{"formula": "Fe2Pd6CuAg", "sg": "Cm", "xc": "EAM (force field)", "volume per atom [Å³ per atom]": 14.1}
{"formula": "Ti2PdS6", "sg": "P-1, No. 2", "xc": "rev-vdW-DF2", "volume per atom [Å³ per atom]": 18.9}
{"formula": "Nb2Ga3", "sg": "P-1, No. 2", "xc": "PET-MAD-S 1.6 (machine-learned potential)", "volume per atom [Å³ per atom]": 16.5}
{"formula": "CdSnMg2Te4", "sg": "I-4, No. 82", "xc": "PET-MAD-S 1.6 (machine-learned potential)", "volume per atom [Å³ per atom]": 37.0}
{"formula": "ZnY2GeN4", "sg": "I-42m, No. 121", "xc": "vdW-DF2", "volume per atom [Å³ per atom]": 16.0}
{"formula": "tungsten diarsenide", "sg": "Cmc2_1, No. 36", "case": "uniaxial strain ∥ [001]: -1%", "xc": "PET-MAD-S 1.6 (machine-learned potential)", "volume per atom [Å³ per atom]": 17.1}
{"formula": "Al6N3P2As", "sg": "Pmm2", "xc": "GGA-PBEsol", "volume per atom [Å³ per atom]": 12.4}
{"formula": "CsRb2ReO4", "sg": "P-42_1m, No. 113", "xc": "SevenNet-0 (machine-learned potential)", "volume per atom [Å³ per atom]": 24.2}
{"formula": "Pt6Ag2Zn", "sg": "Fmmm, No. 69", "case": "+1.2% equibiaxial strain in (001)", "xc": "PET-OMAD-S (machine-learned potential)", "volume per atom [Å³ per atom]": 15.2}
{"formula": "Sr4SbAsBr2", "sg": "P21/m", "xc": "r²SCAN", "volume per atom [Å³ per atom]": 35.3}
{"formula": "MoFe3Te4", "sg": "P-43m, No. 215", "xc": "r²SCAN", "remark": "doubtful", "volume per atom [Å³ per atom]": 26.0}
{"formula": "Ti2RuSi2", "sg": "P4/mbm, No. 127", "case": "uniaxial strain ∥ [100]: -2.4%", "xc": "PET-OMAD-S (machine-learned potential)", "volume per atom [Å³ per atom]": 14.2}
{"formula": "Ag2In2SnSb", "sg": "R3m, No. 160", "xc": "r²SCAN", "volume per atom [Å³ per atom]": 25.1}
{"formula": "Sc4Co3", "sg": "R-3m, No. 166", "xc": "GGA-PBEsol", "volume per atom [Å³ per atom]": 16.3}
{"formula": "rock-salt GaTe", "sg": "Fm-3m", "case": "+1% uniaxial strain along [110]", "xc": "LAK", "volume per atom [Å³ per atom]": 26.9, "observed": "unstrained GaTe (C2/m): volume = 29.94 Å³/atom (diffraction)"}
{"formula": "Fe2Pt4SeS3", "sg": "Cm, No. 8", "xc": "r²SCAN", "volume per atom [Å³ per atom]": 15.2}